DFT results

* orthorhombic CuK₂Sb (Cmcm, no. 63), +2% biaxial strain parallel to (001): r2SCAN lattice parameter a 10.76 Å, cell parameter along the b axis 8.054 Å, length of lattice vector c 6.132 Å, ρ 3.293 g/cc, average nearest-neighbor distance 3.056 Å, minimum distance from Sb to its nearest neighbors 2.507 Å
* Pt2NiAg2Cu7 (Pmmm), at 12 GPa: PBEsol lattice parameter a 3.538 Å, cell parameter along the b axis 3.725 Å, length of lattice vector c 11.00 Å, ρ 12.71 g/cc, average nearest-neighbor distance 2.510 Å, minimum distance from Ag to its nearest neighbors 2.522 Å
* orthorhombic TaLaBa₂O₆ (Pmm2, no. 25), pressurized to 4 GPa: PBEsol lattice parameter a 4.070 Å, cell parameter along the b axis 7.980 Å, length of lattice vector c 5.110 Å, ρ 6.910 g/cc, average nearest-neighbor distance 2.121 Å, minimum distance from La to its nearest neighbors 2.192 Å
* Zr2TiPdSi4 (Pm), -2.4% biaxial strain in the (001) plane: PBE lattice parameter a 4.958 Å, cell parameter along the b axis 3.637 Å, length of lattice vector c 7.335 Å, ρ 5.638 g/cc, average nearest-neighbor distance 2.488 Å, minimum distance from Zr to its nearest neighbors 2.630 Å
* tetragonal AlCuCoTi (P4mm, no. 99): PBEsol lattice parameter a 2.806 Å, length of lattice vector c 6.428 Å, ρ 6.474 g/cc, average nearest-neighbor distance 2.495 Å, minimum distance from Cu to its nearest neighbors 2.530 Å, distance from copper to the furthest atom in its first coordination sphere 3.042 Å
* tetragonal AuBr (I4₁/amd, no. 141), pressurized to 6 GPa: PBE lattice parameter a 6.548 Å, ρ 9.366 g/cc, (V − V0)/V0 -24.77 %; vs observed: AuBr (I41/amd) at ambient pressure: a = 6.94, c = 9.252 Å (diffraction); AuBr (phase not stated) at ambient pressure: density = 7.9 g/cm³
* rhombohedral BiSbTe₃ (R3̄m, no. 166), +1.5% uniaxial strain parallel to [11̄00]: PBE+D3(BJ) lattice parameter a 4.375 Å, length of lattice vector c 59.71 Å, ρ 7.251 g/cc, average nearest-neighbor distance 3.073 Å, minimum distance from Sb to its nearest neighbors 3.019 Å, distance from antimony to the furthest atom in its first coordination sphere 3.168 Å
* orthorhombic Cu₃Co (Cmmm, no. 65): PBEsol lattice parameter a 2.646 Å, cell parameter along the b axis 4.071 Å, length of lattice vector c 8.283 Å, ρ 9.290 g/cc, average nearest-neighbor distance 2.428 Å
* monoclinic InSe, pressurized to 1.5 GPa: PBE+D3(BJ) lattice parameter a 11.94 Å, cell parameter along the b axis 4.121 Å, length of lattice vector c 4.293 Å, ρ 6.532 g/cc, average nearest-neighbor distance 2.669 Å, minimum distance from Se to its nearest neighbors 2.669 Å; vs observed: InSe (phase not stated) at ambient pressure: density = 5.55 g/cm³
* Au3Cu5Sn8 (Pm), +2% uniaxial strain along [001]: PBEsol lattice parameter a 7.207 Å, cell parameter along the b axis 4.199 Å, length of lattice vector c 10.60 Å, ρ 9.621 g/cc, average nearest-neighbor distance 2.634 Å, minimum distance from Au to its nearest neighbors 2.619 Å
* orthorhombic NiCo₂RuSi₈ (Cmmm, no. 65), pressurized to 2.5 GPa: PBEsol lattice parameter a 7.563 Å, cell parameter along the b axis 10.93 Å, length of lattice vector c 3.769 Å, ρ 5.352 g/cc, average nearest-neighbor distance 2.302 Å, minimum distance from Si to its nearest neighbors 2.271 Å
* tetragonal ordered Hf₀.₅Zr₀.₅SiO₄ (I4̄, no. 82): PBE lattice parameter a 4.759 Å, length of lattice vector c 10.57 Å, ρ 6.297 g/cc, average nearest-neighbor distance 1.746 Å
* Al3As2Sb (Cm), +3% biaxial strain in the (001) plane: r2SCAN lattice parameter a 14.09 Å, cell parameter along the b axis 4.259 Å, length of lattice vector c 11.44 Å, ρ 3.774 g/cc, average nearest-neighbor distance 2.517 Å, minimum distance from Sb to its nearest neighbors 2.654 Å
* trigonal Bi₂Mg₂Ca (P3̄m1, no. 164): PBEsol lattice parameter a 4.734 Å, length of lattice vector c 7.587 Å, ρ 5.713 g/cc, average nearest-neighbor distance 2.988 Å, minimum distance from Bi to its nearest neighbors 2.917 Å, distance from bismuth to the furthest atom in its first coordination sphere 3.271 Å; vs observed: a = 4.733, c = 7.678 Å (CaAl2Si2 type, trigonal, 300 K, neutron powder diffraction), density = 5.8 g/cm³ (Al2CaSi2 type, direct density measurement)
* tetragonal Ta₂AgLaO₇ (I4̄m2, no. 119), +2% uniaxial strain parallel to [110]: PBE lattice parameter a 3.947 Å, length of lattice vector c 21.54 Å, ρ 7.135 g/cc, average nearest-neighbor distance 2.055 Å, minimum distance from O to its nearest neighbors 1.811 Å, distance from oxygen to the furthest atom in its first coordination sphere 2.238 Å
* rhombohedral FeBiO₃ (R3c, no. 161), -0.75% biaxial strain parallel to (0001): PBEsol lattice parameter a 5.503 Å, length of lattice vector c 13.73 Å, ρ 8.658 g/cc, average nearest-neighbor distance 2.006 Å, minimum distance from Bi to its nearest neighbors 2.310 Å, distance from bismuth to the furthest atom in its first coordination sphere 2.424 Å; vs observed: unstrained FeBiO3 (R3c): density = 8.37 g/cm³; unstrained FeBiO3 (rhombohedral perovskite, R3c): a = 5.574, c = 13.858 Å (powder, calcined at 860 C, multiphase sample, XRD Rietveld)